| formula | symmetry | theory | remark | result | observed |
|---|---|---|---|---|---|
| cesium lanthanum sulfate | P2₁/c | r2SCAN | - | calculated VBM–CBM gap 5.28 eV | - |
| Rb2KRhH6 | Fm-3m | r2SCAN | - | V/N 15.6 Å^3/atom | - |
| Rh₂AuZn₈ | C2/m | r2SCAN | - | orbital-resolved DOS at EF for Rh 4d (eV⁻¹ per Rh atom) 0.29; orbital-resolved DOS at EF for Au 5d (eV⁻¹ per Au atom) 0.048; orbital-resolved DOS at EF for Zn 3d (eV⁻¹ per Zn atom) 0.006 | - |
| Ag2PbOsCl8 | P2/m | r²SCAN+rVV10 | - | main component Vzz of the EFG tensor at Ag 4.50 ×10²¹ V/m²; quadrupole asymmetry parameter for silver 0.69; main component Vzz of the EFG tensor at Pb 24.9 ×10²¹ V/m²; quadrupole asymmetry parameter for lead 0.03 | - |
| LaFeNi₄ | P-6m2 | r2SCAN | - | Ni 3d orbital occupancy per atom 8.8; occupied Ni 3d band centre relative to EF -2.01 eV | - |
| Ta₂WSeS₅ | Cm | r²SCAN+rVV10 | - | C46 3.4 GPa | - |
| IrPt₈ | I4/mmm | r2SCAN | - | site-projected magnetic moment of Ir 0.25 μB | - |
| LiSi₂N₃ | Cmc2₁ | HSE06 | - | calculated VBM–CBM gap 6.50 eV | optical gap 6.4 eV (the energy of exciton creation, at an unstated temperature, by diffuse reflectance) |
| RbNpVO₆ | C2 | r²SCAN shifted to the HSE06 gap | - | refractive index at 589 nm at 27° to the c axis 1.69; index of refraction at 34° to the a-axis for a wavelength of 589 nm 1.86; refractive index n along [010] at λ = 589 nm 1.87 | - |
| half-Heusler LiMgBi | F-43m | r²SCAN shifted to the HSE06 gap + SOC | - | n∞ 3.28; electronic part of the relative permittivity (εel) 10.8; refractive index at 589 nm 3.93; lowest photon energy with direct absorption coefficient α_dir ≥ 1 μm⁻¹ 0.72 eV; calculated absorption onset energy minus bandgap 0.17 eV; lowest photon energy with direct absorption coefficient α_dir ≥ 10 μm⁻¹ 2.00 eV | - |
| CsRbZnSn | P2₁/m | r2SCAN | - | C44 14.3 GPa; C55 6.9 GPa; C66 4.6 GPa; C15 -3.9 GPa; C25 3.2 GPa; C35 1.9 GPa | - |
| AgPd₂Te₄ | P2/m | r²SCAN+rVV10 | - | Ag 4d orbital occupancy per atom 9.8; occupied Ag 4d band centre relative to EF -4.55 eV; Pd 4d orbital occupancy per atom 9.2; occupied Pd 4d band centre relative to EF -3.49 eV; Te 5s orbital occupancy per atom 1.9; occupied Te 5s band centre relative to EF -11.72 eV | - |
| La₅Au₂Sb | I4/mcm | r2SCAN | - | nearest-neighbour La–Au distance 3.17 Å; nearest-neighbour La–Sb distance 3.42 Å | - |
| CdCoP₂O₇ | P1 | HSE06 | - | calculated VBM–CBM gap 4.78 eV | - |
| Li₃SnV₄O₁₂ | P1 | r²SCAN+U | - | main component Vzz of the EFG tensor at Sn 5.66 ×10²¹ V/m²; quadrupole asymmetry parameter for tin 0.59 | - |
| CuAsS₂ | Pna2₁ | r2SCAN | - | V/N 21.2 Å^3/atom | - |
| ScCo₄Sn₂Ge₄ | I-42m | r2SCAN | - | main component Vzz of the EFG tensor at Sc 2.22 ×10²¹ V/m²; quadrupole asymmetry parameter for scandium 0.00; magnitude of CQ(Sc) 11.8 MHz; highest-frequency Sc NQR line 2.53 MHz; main component Vzz of the EFG tensor at Co -2.32 ×10²¹ V/m²; quadrupole asymmetry parameter for cobalt 0.41 | - |
| Cs₂EuNb₆Br₁₈ | R-3 | r²SCAN+rVV10 | - | rate of change of the band gap with pressure -20.7 meV/GPa; calculated band gap volume deformation potential 0.51 eV; calculated derivative of the smallest direct gap with respect to ln V 0.51 eV; d(log moment)/d(log volume) -0.02; bulk modulus −V(∂P/∂V) 24.5 GPa | - |
| Cs₂PtICl₃ | Amm2 | r²SCAN+rVV10 | - | electron effective mass m* 0.85 m₀ | - |
| La2CoGeO6 | P21/c | r²SCAN+U | - | Néel temperature 10 K; mean-field estimate of the ordering temperature 20 K; TCW -44 K; bandwidth of the spin-wave dispersion 5.6 meV; maximum spin-wave velocity 3.3 km s⁻¹ | - |
| GeAsTe₃ | P2₁/m | r²SCAN+rVV10 | metallic, and in good metals electrons carry most of the heat | electronic thermal conductivity at room temperature from the Wiedemann–Franz law (r2SCAN) 5.2 W/m·K; Pugh ratio (K/G) 2.16; compressional wave velocity 2.97 km s⁻¹; transverse sound velocity 1.59 km s⁻¹; Debye velocity 1.77 km s⁻¹; θ_Debye 173 K; κph,min 0.37 W/m·K | - |
| Sr₄GeI₄ | C2/m | r²SCAN+rVV10 shifted to the HSE06 gap | - | calculated absorption onset energy minus bandgap 0.11 eV; lowest photon energy with direct absorption coefficient α_dir ≥ 10 μm⁻¹ 1.97 eV; α_direct at λ = 589 nm 14 per μm; limiting efficiency of a 0.5-micrometre-thick solar cell based on the direct absorption spectrum 26.2 % | - |
| C₅H₅ClN₂ | P2₁/c | r²SCAN+rVV10 | - | electron effective mass m* 6.00 m₀ | - |
| Ca₃NiGe₃ | C2/m | r2SCAN | - | C44 41.4 GPa; C55 42.2 GPa; C66 35.8 GPa; C15 -6.7 GPa; C25 5.5 GPa; C35 -2.6 GPa | - |
| LaMnGe₃ | I4mm | r2SCAN | - | average QTAIM charge of La 1.53 e; average QTAIM charge of Mn 0.26 e; average QTAIM charge of Ge -0.60 e | - |
| vanadium pentoxide | P-1 | r2SCAN | - | mean V Bader volume 6.8 Å3; mean O Bader volume 14.9 Å3 | - |
| Sr2Pt4Ga3Sn | P-4m2 | r2SCAN | - | maximum ρλ over the transport axes 38.1 ×10⁻¹⁶ Ω m² | - |
| C₁₆H₁₇ClO₂Sn | Cc | r²SCAN+rVV10 | - | main component Vzz of the EFG tensor at Sn 48.1 ×10²¹ V/m²; quadrupole asymmetry parameter for tin 0.13; main component Vzz of the EFG tensor at Cl 36.7 ×10²¹ V/m²; quadrupole asymmetry parameter for chlorine 0.01; magnitude of CQ(Cl) 72.5 MHz; highest-frequency Cl NQR line 36.2 MHz | - |
| TiRhAl₅ | P4/mmm | r2SCAN | - | V/N 16.0 Å^3/atom | - |
| paramontroseite vanadium dioxide | - | HSE06 | - | hole effective mass along the heaviest direction 3.0 m₀; DOS effective mass m*_DOS (holes) 0.82 m₀; effective valence band density of states (300 K) 1.8e+19 per cm³ | - |
| CeRh₂Sn | Amm2 | r2SCAN | - | absorption cross section per particle volume (C_abs/V) for a small sphere immersed in water, 400 to 700 nm 9.6 μm²/μm³; absorption cross section per particle volume (C_abs/V) for a small sphere immersed in water, 700 to 1350 nm 2.9 μm²/μm³ | - |
| TaCoB4 | P6/mmm | r2SCAN | - | ⟨ε2^inter⟩ (800–2500 nm) 42 | - |